Computed values

At the rigid-ion Morse (force field) level, ordered Sn₀.₂₅Si₀.₇₅O₂ (space group Pmm2) shows a highest Γ-point phonon frequency of the simulation cell of 1054 cm⁻¹ and an E − E(Immm ordering) of 12.85 meV/atom.
At the LDA (VWN) level, the Hf-Ta compound HfTa (space group Cmmm) (+3% shear, axes [001] and [010]) shows a near-Fermi-level density of states (DOS, window half-width ≈ 0.2 eV) of 1.703 states/eV per atom and a ⟨vF⟩ of 4.061 10⁵ m/s.
At the DFT (PBE) level, ordered In₁.₅Al₀.₅NP (space group Cmm2) (remark: doubtful) shows a near-Fermi-level density of states (DOS, window half-width ≈ 0.2 eV) of 0.068 states/eV per atom.
According to revPBE, Fe3Co2Pt (space group Cmmm) has a near-Fermi-level density of states (DOS, window half-width ≈ 0.2 eV) of 0.931 states/eV per atom, a spin polarization near the Fermi level of -70.91 % and a maximum spin magnetic moment on a single atom of 2.893 μ_B.
At the DFT-LDA level, WMoSe2Te2 (space group P-6m2) (+1.5% biaxial strain in the (0001) plane, other dimensions held) (remark: doubtful: the gap is so narrow that the bands may be inverted) shows a hole effective mass mh* harmonically averaged over directions of 0.505 m_e.
According to revPBE, Ga3NP2 (space group P3m1) has a calculated band gap of 0.00 eV.
According to DFT (r2SCAN), the silver indium silicide Ag₆InSi (space group P4/mmm) (+0.5% isotropic strain within the (001) plane) has a near-Fermi-level density of states (DOS, window half-width ≈ 0.2 eV) of 0.282 states/eV per atom, an elastic strain energy of -0.007 meV/atom and a ⟨σ∥⟩ (tension positive) of 0.380 GPa.
At the optB86b-vdW level, the titanium chromium nitride TiCrN₂ (space group P4/mmm) shows a net magnetization of 0.60 μB/atom.
According to AM05, LiPbTiH6 (space group F-43m) has a net magnetization of 0.04 μB/atom.
At the DFT (PBE) level, Ta₃CN₂ (space group Amm2) ((001) in-plane biaxial strain of -1.5%, no out-of-plane cell relaxation) shows a near-Fermi-level density of states (DOS, window half-width ≈ 0.2 eV) of 0.216 states/eV per atom, an elastic strain energy of 12.66 meV/atom and a ⟨σ∥⟩ (tension positive) of -11.69 GPa.
According to DFT (PBEsol), the Nb-W-Ir compound NbWIr₆ (space group P6̄m2) (under uniaxial strain of -2% in the [0001] direction) has a mean transverse normal strain of 0.519 %.
According to PBE+U, the strontium magnesium manganese fluoride Sr₂MgMn₂F₁₀ (space group C2/m) has a cell volume per atom of 13.9 A^3/atom.
According to GLLB-SC, SnGeSi2O8 (space group P3) (+1.6% biaxial strain in the (0001) plane) has a calculated band gap of 6.66 eV.
According to MACE-MPA-0 (machine-learned potential), LaAsTe₃ (space group P2₁/m) (under uniaxial strain of -1.5% in the [100] direction) (remark: doubtful: it relaxed to a cell whose proportions differ from the given one's by over 8%) has an elastic strain energy of 1.538 meV/atom and a uniaxial stress σ (positive in tension) of -1.081 GPa.
According to DFT (PBE), ordered Sn₀.₂₅Ge₀.₂₅Si₀.₅Se₂ (space group Imm2) has a cell volume per atom of 25.1 A^3/atom.
At the PET-MAD-S 1.6+D3(BJ) (machine-learned potential) level, 4H-CdI₂ shows a cell volume per atom of 35.6 A^3/atom. In the lab, CdI2 (P3m1) shows a volume of 35.48 Å³/atom (diffraction).
According to DFT (PBE), the scandium aluminum nitride Sc₅Al₂N₇ (space group R3̄m) has an enthalpy of formation of -1.65 eV/atom.
At the SevenNet-0 (machine-learned potential) level, the indium iron oxide InFeO₃ (space group R32) shows a cell volume per atom of 12.0 A^3/atom. In experiments on InFeO3 (P63/mmc), the volume is 11.67 Å³/atom (296 K, diffraction).
According to DFT (PBE), W2GeSiTe8 (space group Pmmm) has a cell volume per atom of 29.2 A^3/atom.
According to DFT-LDA, MoVS₃Se (space group P3m1) (constrained to the TaMoS₃Se lattice) has a net magnetization of 0.12 μB/atom.
According to WC, ordered Sn₀.₅Ge₀.₂₅Si₀.₂₅ (space group Cm) has a near-Fermi-level density of states (DOS, window half-width ≈ 0.2 eV) of 0.371 states/eV per atom and a ⟨vF⟩ of 9.308 10⁵ m/s.
According to PBE+D3, a 2D sheet of SnSSe (biaxial in-plane strain ε = +1.5%) has a me* of 0.35 m_e.
At the LAK level, 6H-SiC (P63mc symmetry prior to optimization) (remark: doubtful: it includes the strain energy of another functional's geometry) shows an enthalpy of formation of -0.30 eV/atom. Experiment gives it a formation enthalpy of -65.2 kJ/mol (6H, 298 K).
At the MACE-MPA-0 (machine-learned potential) level, ZrHf₂SiS₈ (space group Cm) shows an enthalpy of formation of -1.12 eV/atom.
According to DFT (PBE), the zirconium hafnium tantalum silicide ZrHf₂TaSi₈ (space group C222) (constrained to the ZrTi₂TaSi₈ lattice) has a near-Fermi-level density of states (DOS, window half-width ≈ 0.4 eV) of 0.241 states/eV per atom.
According to DFT-LDA, the lead zinc selenide PbZnSe₂ (space group P3m1) has a cell volume per atom of 22.8 A^3/atom.
According to PET-OMat-S (machine-learned potential), the lead zinc telluride PbZnTe₂ (space group P4̄m2) has a cell volume per atom of 38.2 A^3/atom.
According to DFT (PBE), the Fe-Pt-Ni compound Fe₃Pt₂Ni₃ (space group Pmmm) (+0.5% isotropic strain within the (010) plane) has a near-Fermi-level density of states (DOS, window half-width ≈ 0.2 eV) of 0.649 states/eV per atom, a spin polarization near the Fermi level of -47.05 % and a maximum spin magnetic moment on a single atom of 2.950 μ_B.
According to GW (G₀W₀@PBE), the strontium hafnium oxide SrHfO₃ (space group R3m) (P = 20 GPa) has a calculated lowest direct band-gap energy E_dir of 5.763 eV. Measurements on SrHfO3 (Pnma) find a band gap of 6.1 eV (film, spectroscopic ellipsometry).
According to DFT (PBEsol), the magnesium tin lead bromide MgSnPbBr₆ (space group P312) (P = 2 GPa) (remark: without LO-TO splitting) has a top zone-centre optical mode of 234 cm⁻¹.
According to DFT-LDA, Al₂NP (space group P3m1) (remark: without LO-TO splitting) has a top zone-centre optical mode of 652 cm⁻¹.
According to PBE+U, TiCo₄GeO₈ (space group Cm) has a cell volume per atom of 10.8 A^3/atom.